Calculated properties

* Sb2S3 (space group C2/m), sheet, 2 layers: PBE+D3 electron affinity 4.70 eV
* Cs1 F2 N2 Re1 (space group C2/c), (001)-oriented surface, 12.2 Å film: GGA-PBEsol VBM depth below vacuum 5.14 eV
* corundum-type Ti2O3 (space group R-3c), (0001) surface, 4.6 Å film: GGA-PBEsol surface formation energy 1.30 J/m²
* Cl4 Cs3 K1 (space group Im-3m): r²SCAN (remark: doubtful: the cell and its end members may not have kept one structure) ΔH_mix relative to CsCl (Pm-3m) and KCl (Pm-3m) 25.89 meV per atom
* Al1 Ga1 In1 P3 (space group P3m1): GGA-PBE cell parameter a 3.997 Å, cell parameter along the c axis 19.63 Å
* Mo2 Nb2 S5 Se3 (space group P3m1), Sb_Se center (site 3 of 3), 16.7% Sb: rev-vdW-DF2 D(E) averaged from about 0.4 eV below to about 0.4 eV above E_F 0.376 states/eV per atom
* As1 In2 P1 (space group P3m1), V_P^{0} center, 36-atom cell: HSEsol (remark: doubtful: the step to a band edge, which was taken from another method's bands, may not hold here) calculated electronic gap between occupied and empty levels 0.000 eV
* Mn1 O1, (001)-oriented slab, about 11 Å thick: GGA-PBEsol (remark: not the ground state) D(E) averaged from about 0.2 eV below to about 0.2 eV above E_F 0.431 states/eV per atom, spin polarization around the Fermi energy 23.95 %, largest on-site spin moment 4.286 μ_B
* Nb1 W1 (space group Cmmm), (010)-oriented surface, 9.0 Å film: GGA-PBE workfunction 4.60 eV
* Mn3Fe3Co2 (space group P-4m2), V substituting for Mn (next to 4 Fe and 4 Mn), 1 in 12: GGA-PBEsol (remark: doubtful) cell parameter a 3.966 Å, cell parameter along the c axis 5.621 Å, mean distance between the dopant and its 8 nearest neighbours 2.439 Å, ΔV_atom/V_atom 0.724 %
* O2 Si1 (space group Cc), (010)-oriented surface, 13.1 Å film: Tersoff (force field) surface formation energy 1.64 J/m² [expt.: O2 Si1 (amorphous): mean surface energy = 0.259 J/m² (296 K, surface in air, HF solution calorimetry)]
* Mo1 O6 S3 W2 (space group Cmmm): GGA-PBEsol D(E) averaged from about 0.4 eV below to about 0.4 eV above E_F 0.312 states/eV per atom
* hexagonal CrSi2, (0001)-oriented surface, 4.2 Å film: GGA-PBE (remark: doubtful) mean NN distance 2.417 Å, separation of the film's two opposite outermost atomic planes 2.234 Å, closest atom–atom distance 2.417 Å
* cubic BaZrO3 (space group Pm-3m), Ni_Zr center, 1 in 7: GGA-PBE calculated max. energy gap near E_F 1.924 eV, calculated electronic gap between occupied and empty levels 1.419 eV [expt.: undoped BaZrO3 (perovskite, Pm-3m): band gap = 5.0 eV (powder, optical spectroscopy)]
* In3 Ni2 (space group P-3m1), (0001)-oriented surface, 5.4 Å film: r2SCAN+SOC workfunction 4.42 eV
* Al8 S3 Se1 Te4, V_Al^{0} center (site 3 of 4) in a sheet, 32-atom cell, from the pure elements: LDA (remark: doubtful: it includes the strain energy of another functional's geometry) E_form 1.42 eV